Calculated properties

Crystal & Space group & System & Theory & Volume per atom [Å^3/atom] & experiment \\
\hline
Pt$_{3}$NiGe$_{2}$Si$_{2}$ & Pm & +1% biaxial strain in the (100) plane & PBE & 16 & - \\
C15 ZrZn2 & Fd-3m & at 5 GPa & MACE-MPA-0 (machine-learned potential) & 16 & ZrZn2 (Fd-3m) at ambient pressure: volume 16.86 Å³/atom (diffraction) \\
TiSiC2 & P3m1 & -0.75% biaxial strain in the (0001) plane & PBE+D2 & 12 & - \\
ZrTi$_{6}$N$_{7}$ (zirconium titanium nitride) & C2/m & +0.8% biaxial strain in the (001) plane & r²SCAN & 10 & - \\